Task: estimate the PBEsol+SOC result for TlCrF6 in No. 148.
Answer: magnetic moment per atom 0.37 μB per atom

Task: estimate the r2SCAN+D3(BJ) result for Ta3SBr7 in No. 8.
Answer: median optical excitation energy 5.344 eV

Task: estimate the r²SCAN result for ordered ZnSiP1.5As0.5 in No. 5.
Answer: calculated smallest direct gap 1.491 eV

Task: estimate the DFT-LDA result for MnP in No. 62 (remark: doubtful: it includes the strain energy of another functional's geometry).
Answer: E_f -0.72 eV/atom
When it is measured, the formation enthalpy is -27 kcal/mol (298 K).

Task: estimate the r²SCAN result for Ca6In2O in No. 225 (ε_biax = +1% in the (110) plane).
Answer: calculated band gap Eg 0.00 eV

Task: estimate the GGA-PBEsol result for MnCu3Fe6Al6 in No. 5.
Answer: density of states N(E) averaged over approximately EF ± 0.4 eV 0.986 states/eV per atom, spin polarization near EF -2.89 % and largest local magnetic moment (spin contribution) 1.951 μ_B

Task: estimate the DD-PBE0 result for C20H10Cl8O4 in No. 2.
Answer: calculated smallest direct gap 4.319 eV

Q: What does r²SCAN give for Nb10Cr in No. 12?
A: The density ρ is 8.502 g/cc, the mean nearest-neighbour (NN) spacing is 2.737 Å, the a-axis lattice constant is 13.33 Å, the b lattice parameter is 4.684 Å, the cell parameter along the c axis is 7.013 Å and the ∠(a, c) of the conventional cell is 119.0 degrees.

Q: What does r2SCAN+D3(BJ) give for TiMoZrS3Se3 in R3?
A: The magnetic moment per atom is 0.22 μB per atom.

Task: estimate the r²SCAN result for delafossite CuAlO2 in No. 166 (uniaxially strained by +3% along [1-100]).
Answer: atomic volume 10.1 Å³ per atom
In experiments on unstrained CuAlO2 (R-3m), the volume is 10.04 Å³/atom (diffraction).

Task: estimate the GGA-PBEsol result for PdNiSi in No. 129.
Answer: atomic volume 12.4 Å³ per atom

Task: estimate the GGA-PBEsol result for USb2 in No. 129 (uniaxially strained by +0.5% along [100]).
Answer: calculated band gap Eg 0.00 eV
As measured, unstrained USb2 (P4/nmm) has a band gap of 0 eV (a metal, no gap).

Task: estimate the PET-OMat-S (machine-learned potential) result for Ba2Al7Sn in P-4m2.
Answer: C44 36.74 GPa, Poisson's ratio from the Hill-averaged bulk and shear moduli 0.270, isotropic aggregate VP 4.639 km s⁻¹, transverse acoustic velocity vT in polycrystalline form 2.603 km s⁻¹ and elastic Debye temperature θD 295.7 K

Task: estimate the r²SCAN result for Mn2Pd5Cu in No. 139.
Answer: density of states N(E) averaged over approximately EF ± 0.2 eV 0.573 states/eV per atom, spin polarization near EF -24.71 % and largest local magnetic moment (spin contribution) 4.138 μ_B

Q: What does r²SCAN give for Mg2SnCdSe4 in C2/m?
A: The elastic Debye temperature θD is 295.4 K.

Task: estimate the HSE result for ordered Sn0.375Ge0.25Si0.375 in No. 156 (at a pressure of 2 GPa).
Answer: calculated band gap Eg 0.00 eV

Q: What does PET-OMat-S (machine-learned potential) give for NiTi2Te4 in No. 12?
A: The atomic volume is 23.0 Å³ per atom.

Task: estimate the HSE result for CsAgCdSe2 in No. 119 (keeping the CsAgCdTe2 lattice).
Answer: mean nearest-neighbour (NN) spacing 3.055 Å and mean distance d_avg of the 4 nearest atoms from the Se site 2.790 Å

Q: What does GGA-PBEsol give for Rb2SeI6 in Fm-3m?
A: The Poisson's ratio from the Hill-averaged bulk and shear moduli is 0.307, the isotropic aggregate VP is 2.136 km s⁻¹, the transverse acoustic velocity vT in polycrystalline form is 1.127 km s⁻¹ and the elastic Debye temperature θD is 110.1 K.

Task: estimate the MS1 result for La3Au2 in No. 139.
Answer: E_f -0.69 eV/atom

Task: estimate the r2SCAN+D3(BJ) result for Mo3S4Se2 in Cm (+3% biaxial strain in the (001) plane).
Answer: hole effective mass (harmonic mean over directions) 0.757 mₑ, strain-induced change in total energy 11.00 meV/atom and mean in-plane stress σ∥ (positive = tensile) 3.005 GPa

Task: estimate the HSE result for K2NaLaF6 in No. 87 ((001) biaxial strain, ε∥ = +1.5%, ε⊥ = 0).
Answer: calculated smallest direct gap 8.240 eV

Q: What does rVV10 give for fcc Ar (at a pressure of 1.5 GPa)?
A: The atomic volume is 28.9 Å³ per atom.

Task: estimate the GLLB-SC result for CaZrSe3 in Pnma (on the lattice of SrZrSe3).
Answer: hole effective mass (harmonic mean over directions) 0.621 mₑ